Simulation summary

1. Sn4S7Te (space group R3m): PET-OMat-S (machine-learned potential) (remark: without LO-TO splitting) highest optical phonon frequency at Γ 292 cm-1
2. Li3Tl (space group Fm-3m), at 1.5 GPa: SOGGA atomic volume 16.8 Å³ per atom [experiment: Li3Tl (Fm-3m) at ambient pressure: volume = 18.55 Å³/atom (diffraction)]
3. Pt4Zn3Al (space group I4/mmm): optPBE-vdW enthalpy of formation -0.67 eV per atom
4. Zr2Si3 (space group Fdd2): rSCAN calculated E_gap 0.00 eV
5. WRuAl (space group P3112), on the lattice of WCuAl: AM05+SOC calculated E_gap 0.00 eV
6. Pd2PtIn3 (space group P-3m1): MS-B86bl DOS within ~0.4 eV of EF 0.341 states/eV per atom, mixing energy relative to PdIn and PtIn in the Pm-3m structure -16.66 meV atom⁻¹
7. CdBeZn2S4 (space group P3m1), +2.25% shear strain between [1-100] and [0001]: GGA-PBEsol (remark: without LO-TO splitting) highest optical phonon frequency at Γ 584 cm-1
8. Ta2HfSnSe8 (space group C2/m): r2SCAN+D3(BJ) calculated E_gap 0.00 eV